{"formula": "SnMgSe2", "sg": "P4mm", "xc": "rev-vdW-DF2", "formation enthalpy [eV atom⁻¹]": -0.60}
{"formula": "ε-TiH2", "sg": "I4/mmm", "xc": "r2SCAN", "remark": "without LO-TO splitting", "highest-frequency Γ mode without LO–TO splitting [cm^-1]": 1408}
{"formula": "BN", "sg": "P-6m2", "case": "at 2 GPa", "observed": "BN (P-6m2) at ambient pressure: optical gap = 6.04 eV (deep-UV cryogenic micro-photoluminescence of the exciton)", "xc": "GW (G0W0@PBE)", "theoretical E_gap [eV]": 5.91}
{"formula": "BePbSSe", "sg": "R3m", "xc": "PBEsol", "theoretical E_gap [eV]": 0.78}
{"formula": "Cu2Sb-type dimanganese antimonide", "observed": "saturation moment per atom = 0.633 μB", "xc": "PW91", "remark": "not the ground state", "magnetic moment per atom [Bohr magnetons per atom]": 1.82}
{"formula": "Mn3FeSn2O8", "sg": "C2/m", "xc": "PBE+U", "cell volume per atom [Å³ per atom]": 12.8}
{"formula": "ordered Hf0.5Ti0.5Ge", "sg": "Pmma", "case": "-1.2% [001] uniaxial strain", "xc": "PBEsol", "theoretical E_gap [eV]": 0.00}
{"formula": "BiTe", "sg": "P63/mmc", "case": "started as wurtzite", "xc": "PET-OMat-S (machine-learned potential)", "remark": "doubtful: it includes the strain energy of another functional's geometry", "relative total energy (P-3m1 phase taken as zero) [meV per atom]": 263.5}
{"formula": "La3Y3TaNbO14", "sg": "P1", "case": "(001) plane strained biaxially by +0.8%", "xc": "PBEsol", "hole conductivity effective mass (directional harmonic mean) [mₑ]": 1.948, "strain energy per atom [meV per atom]": 1.153, "average in-plane stress (tensile positive) [GPa]": 1.850}
{"formula": "ordered Ge0.1Si0.9", "sg": "Cm", "xc": "PBE", "theoretical smallest direct gap [eV]": 0.940}
{"formula": "LaLuSi2O7", "sg": "C2", "xc": "revTPSS", "electron effective mass m* [mₑ]": 0.48}
{"formula": "RuPd2NiSi4", "sg": "Pm", "case": "-2.4% [100] uniaxial strain", "xc": "PBEsol", "cell volume per atom [Å³ per atom]": 13.4}